r2SCAN+rVV10 gives Ge₄Te₃Se [No. 160] a mean atomic volume of 26.4 Å³ per atom. r²SCAN predicts that LiOsIF5 [P-1] has a crystallographic density D_x of 4.72 g/cc and an E_coh of 3.93 eV/atom. r2SCAN+rVV10 gives TlNbSe2 [P-6m2] a computed band gap of 0.00 eV. GGA-PBE gives GaRhEr [No. 62] (remark: 4f levels left out) a computed band gap of 0.00 eV. r2SCAN+U+rVV10 gives VCo₂O₄ [No. 141] a mean atomic volume of 10.4 Å³ per atom. GGA-PBE gives Fe₃Ni₆Se₄S₄ [No. 160] a crystallographic density D_x of 6.15 g/cc, an energy relative to the most stable decomposition products of 14 meV atom⁻¹, an E_coh of 4.25 eV/atom and an electronic density of states at the Fermi level N(E_F) of 0.44 per eV per atom. r2SCAN+rVV10 gives ScRb₂F₅ [No. 123] a mean atomic volume of 19.6 Å³ per atom. r2SCAN+D3 predicts that SbAsF8 [P1] has a mean atomic volume of 15.3 Å³ per atom. Experiment gives SbAsF8 (P21/m) a volume of 15.48 Å³/atom (diffraction). GW (G₀W₀@r2SCAN) gives Ca₅SrP₄ [No. 164] (start: r²SCAN) a computed band gap of 2.79 eV. GGA-PBE gives YAl [Cmcm] a crystallographic density D_x of 3.88 g/cc, an energy relative to the most stable decomposition products of 19 meV atom⁻¹, an E_coh of 4.23 eV/atom and an electronic density of states at the Fermi level N(E_F) of 0.99 per eV per atom. In the lab, it shows a density of 3.921 g/cm³ (X-ray density). r²SCAN predicts that Dy₂SiTe [No. 194] has a crystallographic density D_x of 7.25 g/cc, an energy relative to the most stable decomposition products of 15 meV atom⁻¹ and an electronic density of states at the Fermi level N(E_F) of 0.12 per eV per atom. HSE gives Li2MoO4 [I-42d] a computed band gap of 5.69 eV. HSE gives copper monoiodide [No. 156] a computed direct gap E_g^dir of 2.96 eV. Experimentally, CuI (F-43m) has a band gap of 2.95 eV. GGA-PBE predicts that Ni₄TmB [No. 191] has an E_form of -0.51 eV/atom. r²SCAN gives Pt₃Np₂Si₄ [No. 14] (remark: the magnetic order is undecided) a magnetic moment of 0.90 μB/atom. r²SCAN gives OsCoRe [No. 40] (no spin) a mean atomic volume of 12.9 Å³ per atom.